| formula | space group | functional | theoretical band gap [eV] | measured |
|---|---|---|---|---|
| orthorhombic tin(II) oxide | Cmc21, No. 36 | vdW-DF | 1.8 | SnO (P4/nmm): band gap = 0.7 eV |